- AlZnCuIr [I$\bar{4}$m2], in the unit cell of IrCuZnGa: HSE06 hybrid DFT (remark: without LO-TO splitting) highest zone-center phonon frequency 296 cm-1
- KLiSe [P4/nmm]: vdW-DF-cx volume 24.4 Å³/atom; vs measured: volume = 24.62 Å³/atom (diffraction)
- TlCsGeCl$_{5}$Br [Imm2]: DFT-LDA calculated smallest direct gap 1.179 eV
- AlZnNi$_{3}$La [P2/m]: r2SCAN meta-GGA phonon-limited resistivity at 300 K 24.0 μΩ cm
- Ag$_{2}$Sr$_{2}$PAs [P$\bar{6}$m2], at p = 4 GPa: r2SCAN+D4 volume 22.4 Å³/atom
- InNbTaC [P$\bar{6}$m2]: PBEsol+DMFT calculated band gap 0.00 eV
- PbMgNa$_{2}$Se$_{4}$ [I$\bar{4}$], at p = 1 GPa: DFT (PBEsol) (remark: doubtful: it relaxed to a cell whose proportions differ from the given one's by over 8%; without LO-TO splitting) highest zone-center phonon frequency 320 cm-1
- FeRbO$_{6}$Cl [P312]: r2SCAN+rVV10 volume 13.3 Å³/atom
- BaSb$_{2}$Al$_{2}$O$_{7}$ [R32], under uniaxial strain of -2.4% in the [11$\bar{2}$0] direction: r2SCAN meta-GGA volume 17.1 Å³/atom
- NbTaZr$_{2}$Ge$_{2}$ [P$\bar{4}$m2]: DFT (PBEsol) lowest optical phonon at the zone centre (negative if imaginary) 116.3 cm⁻¹, resistivity from phonons at 300 K (in the basal plane) 14.59 μΩ cm, resistivity from phonons at 300 K (along c) 39.83 μΩ cm, electron-phonon coupling constant λ 0.242, electrons' mean free path at 300 K 10.72 nm
- InHgPdBa [R3m]: DFT (PBEsol) lowest optical phonon at the zone centre (negative if imaginary) 48.72 cm⁻¹
- IrNaAg$_{2}$H$_{6}$ [Fm$\bar{3}$m]: r2SCAN meta-GGA mean electronic relative permittivity 5.189, long-wavelength refractive index (mean over directions) 2.278, birefringence (extraordinary less ordinary index) 0.000
- Ac4SeS3Cl4 [P-43m]: DFT (PBEsol) (remark: doubtful) hole mass (harmonic mean over directions) 1.350 m_e
- RhLaMgGe$_{2}$ [I$\bar{4}$m2]: r2SCAN meta-GGA formation energy -0.78 eV/atom
- Ti5Pt3 [P-4m2]: r2SCAN-L volume 15.8 Å³/atom
- Zr4P2Se3S [Pm]: HSE06+D3(BJ) calculated band gap 0.00 eV